{"formula": "Al1 Cu1 Ru2", "sg": "P4mm", "xc": "DFT (PBEsol)", "K0 [GPa]": 222}
{"formula": "Al3 Ca2", "sg": "Fdd2", "xc": "optB88-vdW", "theoretical Eg [eV]": 0.0}
{"formula": "ordered In0.5Al0.5P", "sg": "I-42d", "case": "biaxially strained by +3% in the (001) plane, cell otherwise fixed", "xc": "DFT-LDA", "remark": "without LO-TO splitting", "highest optical phonon frequency at Γ [cm-1]": 407}
{"formula": "rock-salt BaO", "sg": "Fm-3m", "case": "biaxially strained by +1% in the (110) plane, cell otherwise fixed", "xc": "PET-OMAD-S+D3(BJ) (machine-learned potential)", "strain energy per atom [meV/atom]": 2.264, "average in-plane stress (tensile positive) [GPa]": 1.736}
{"formula": "Cd2HgIn3Sb3S3", "sg": "Cm", "xc": "AM05", "cell volume per atom [Å^3/atom]": 31}
{"formula": "In1 Sn1 Te3", "sg": "P-31m", "xc": "rVV10", "remark": "without LO-TO splitting", "highest optical phonon frequency at Γ [cm-1]": 187}
{"formula": "Ca4 Nb2 O9", "sg": "P6_3/m", "xc": "DFT (PBEsol)", "directional harmonic mean hole mass ⟨1/mh*⟩⁻¹ [mₑ]": 2.311, "shear modulus (VRH average) [GPa]": 49.55, "Young's modulus (Voigt–Reuss–Hill average) [GPa]": 128.5, "C11 [GPa]": 213.0, "C12 [GPa]": 105.2}
{"formula": "Cu1 Mo1 Ni1 Ti3", "sg": "I4/mmm", "case": "ε_biax = +2% in the (110) plane", "xc": "HSE06 hybrid DFT", "N(E) within ~0.4 eV of EF [states/eV per atom]": 0.781, "strain energy per atom [meV/atom]": 6.456, "average in-plane stress (tensile positive) [GPa]": 3.448}
{"formula": "As2 In7 P2 Sb3", "sg": "R3m", "xc": "PET-OMat-S (machine-learned potential)", "C44 [GPa]": 18.16, "Voigt-Reuss-Hill Poisson ratio ν_VRH": 0.288, "empirically estimated Vickers hardness [GPa]": 3.185, "isotropic aggregate VP [km/s]": 3.697, "isotropic aggregate VS [km/s]": 2.017, "ΘD (elastic) [K]": 211.9}
{"formula": "Bi4 Cd3 Zn1 Zr4", "sg": "I4mm", "xc": "rev-vdW-DF2", "remark": "doubtful: it includes the strain energy of another functional's geometry", "formation energy per atom [eV/atom]": -0.3}
{"formula": "In1 Pd2 Ta1", "sg": "P4/mmm", "xc": "r2SCAN meta-GGA", "cell volume per atom [Å^3/atom]": 17}
{"formula": "A-type La2O3", "case": "ε_biax = +2.4% in the (10-10) plane", "xc": "r2SCAN meta-GGA", "strain energy per atom [meV/atom]": 6.143, "average in-plane stress (tensile positive) [GPa]": 2.602}
{"formula": "La2SbO2", "sg": "I4/mmm", "xc": "OFR2", "theoretical Eg [eV]": 0.0, "observed": "La2SbO2 (anti-ThCr2Si2 type tetragonal, I4/mmm): band gap = 0.17 eV (film, optical absorption)"}
{"formula": "Al3 Ge2 La3 Rh1", "sg": "P-62m", "xc": "PET-MAD-S 1.6 (machine-learned potential)", "lowest ω_opt(Γ) (< 0 if imaginary) [cm-1]": 79.41}
{"formula": "LiO", "sg": "P-6m2", "case": "+3% shear strain between [0001] and [11-20]", "xc": "r2SCAN meta-GGA", "strain energy per atom [meV/atom]": 0.238, "shear stress τ [GPa]": 0.323}
{"formula": "Al1 Ti1 W1", "sg": "Cmcm", "xc": "r2SCAN meta-GGA", "density [g/cc]": 9.152, "mean distance to the closest neighbouring atom [Å]": 2.704, "a-axis length [Å]": 3.408, "b-axis length [Å]": 13.01, "c [Å]": 4.234, "average of the 8 shortest interatomic distances from the Ti site [Å]": 2.754}